Computed values

According to r2SCAN meta-GGA, HoCo2Si2 [I4/mmm] has a plasma frequency ωp of 4.1 eV, a root mean square electron velocity on the Fermi surface of 0.47 ×10⁶ m/s, a ħω_ln of 24 meV, a root-mean-square phonon energy ħω_2 weighted by electron–phonon coupling of 32 meV, an Eliashberg function moment 2∫ω α²F(ω) dω of 180 meV² and a phonon energy at which the cumulative electron-phonon coupling λ(ω) reaches half its total of 25 meV.
According to r2SCAN meta-GGA, Zr5AlSn3 [P63/mcm] has a plasma frequency ωp of 2.8 eV, a root mean square electron velocity on the Fermi surface of 0.31 ×10⁶ m/s, a total density of states at EF (spin up + spin down) of 0.67 per eV per atom, an electron–phonon coupling constant λ of 0.48, an electron–phonon transport coupling constant λtr of 0.49 and a phonon energy at 50% of the integrated transport EPC strength λtr of 15 meV.
At the PBEsol + SOC level, ZrPd2Pt5 [I4/mmm] shows a plasma frequency ωp of 3.1 eV, a root mean square electron velocity on the Fermi surface of 0.23 ×10⁶ m/s, a total density of states at EF (spin up + spin down) of 1.06 per eV per atom, an electron–phonon coupling constant λ of 0.30, an electron–phonon transport coupling constant λtr of 0.30 and a phonon energy at 50% of the integrated transport EPC strength λtr of 14 meV.
At the r2SCAN meta-GGA level, Ti2BN [Cmcm] shows a plasma frequency ωp of 3.8 eV, a root mean square electron velocity on the Fermi surface of 0.39 ×10⁶ m/s, a ħω_ln of 35 meV, a root-mean-square phonon energy ħω_2 weighted by electron–phonon coupling of 45 meV, an Eliashberg function moment 2∫ω α²F(ω) dω of 760 meV² and a phonon energy at which the cumulative electron-phonon coupling λ(ω) reaches half its total of 32 meV.
According to r2SCAN meta-GGA, Ru4Al3B2 [P4/mmm] has a plasma frequency ωp of 3.4 eV, a root mean square electron velocity on the Fermi surface of 0.46 ×10⁶ m/s, a total density of states at EF (spin up + spin down) of 0.24 per eV per atom, an electron–phonon coupling constant λ of 0.30, an electron–phonon transport coupling constant λtr of 0.23 and a phonon energy at 50% of the integrated transport EPC strength λtr of 21 meV.
At the PBEsol + SOC level, Ca2Pt4P3 [I-4m2] (remark: Its bands change steeply within kT of the Fermi level, as in a semimetal, so the values depend strongly on where the functional puts the bands' edges) shows a plasma frequency ωp of 2.7 eV, a root mean square electron velocity on the Fermi surface of 0.27 ×10⁶ m/s, a total density of states at EF (spin up + spin down) of 0.64 per eV per atom, an electron–phonon coupling constant λ of 4.24, an electron–phonon transport coupling constant λtr of 4.09 and a phonon energy at 50% of the integrated transport EPC strength λtr of 2.6 meV.
At the PBEsol + SOC level, Rb2Au3 [Immm] shows an ωp (E ∥ a) of 4.3 eV, a plasma frequency along the b axis of 4.7 eV and a plasma frequency ωp along c of 2.1 eV.
According to r2SCAN meta-GGA, LaYMg2Ag4 [R-3m] has a plasma frequency ωp of 4.6 eV, a root mean square electron velocity on the Fermi surface of 0.48 ×10⁶ m/s, a total density of states at EF (spin up + spin down) of 0.78 per eV per atom, an electron–phonon coupling constant λ of 0.73, an electron–phonon transport coupling constant λtr of 0.70 and a phonon energy at 50% of the integrated transport EPC strength λtr of 6.4 meV.
According to r2SCAN meta-GGA, YRh3C [Pm-3m] has a plasma frequency ωp of 2.0 eV, a root mean square electron velocity on the Fermi surface of 0.47 ×10⁶ m/s, a ħω_ln of 16 meV, a root-mean-square phonon energy ħω_2 weighted by electron–phonon coupling of 25 meV, an Eliashberg function moment 2∫ω α²F(ω) dω of 78 meV² and a phonon energy at which the cumulative electron-phonon coupling λ(ω) reaches half its total of 16 meV.
According to PBEsol + SOC, half-Heusler MgNiSb has a plasma frequency ωp of 5.8 eV, a root mean square electron velocity on the Fermi surface of 0.69 ×10⁶ m/s, a total density of states at EF (spin up + spin down) of 0.48 per eV per atom, an electron–phonon coupling constant λ of 0.26, an electron–phonon transport coupling constant λtr of 0.25 and a phonon energy at 50% of the integrated transport EPC strength λtr of 19 meV.
At the r2SCAN meta-GGA level, Sc4GeTe3 [Cmmm] shows an ωp (E ∥ a) of 3.1 eV, a plasma frequency along the b axis of 3.0 eV and a plasma frequency ωp along c of 3.5 eV.
When HfN (Fm-3m) is measured, the plasma energy is 8.09 eV (film, 295 K, Drude-Lorentz fit to published optical spectra). According to PBEsol + SOC, B1 HfN has a plasma frequency ωp of 9.2 eV, a root mean square electron velocity on the Fermi surface of 1.11 ×10⁶ m/s, a total density of states at EF (spin up + spin down) of 0.30 per eV per atom, an electron–phonon coupling constant λ of 0.72, an electron–phonon transport coupling constant λtr of 0.95 and a phonon energy at 50% of the integrated transport EPC strength λtr of 19 meV.
According to r2SCAN meta-GGA, rock-salt YSb [Fm-3m] has a plasma frequency ωp of 2.1 eV, a root mean square electron velocity on the Fermi surface of 0.69 ×10⁶ m/s, a total density of states at EF (spin up + spin down) of 0.11 per eV per atom, an electron–phonon coupling constant λ of 0.09, an electron–phonon transport coupling constant λtr of 0.09 and a phonon energy at 50% of the integrated transport EPC strength λtr of 20 meV.
At the r2SCAN meta-GGA level, In4Sb3Se [I-42m] shows a plasma frequency ωp of 2.9 eV, a root mean square electron velocity on the Fermi surface of 0.66 ×10⁶ m/s, a total density of states at EF (spin up + spin down) of 0.26 per eV per atom, an electron–phonon coupling constant λ of 0.45, an electron–phonon transport coupling constant λtr of 0.47 and a phonon energy at 50% of the integrated transport EPC strength λtr of 5.0 meV.
At the r2SCAN meta-GGA level, Nb3Ga2 [P4/mbm] shows an ωp (E ∥ a) of 3.1 eV and a plasma frequency ωp along c of 4.7 eV.
According to r2SCAN meta-GGA, VWMo [I4mm] has an ωp (E ∥ a) of 7.0 eV and a plasma frequency ωp along c of 6.6 eV.
According to PBEsol + SOC, NbTe3 [Cmcm] has a plasma frequency ωp of 2.9 eV, a root mean square electron velocity on the Fermi surface of 0.42 ×10⁶ m/s, a total density of states at EF (spin up + spin down) of 0.47 per eV per atom, an electron–phonon coupling constant λ of 0.44, an electron–phonon transport coupling constant λtr of 0.41 and a phonon energy at 50% of the integrated transport EPC strength λtr of 12 meV.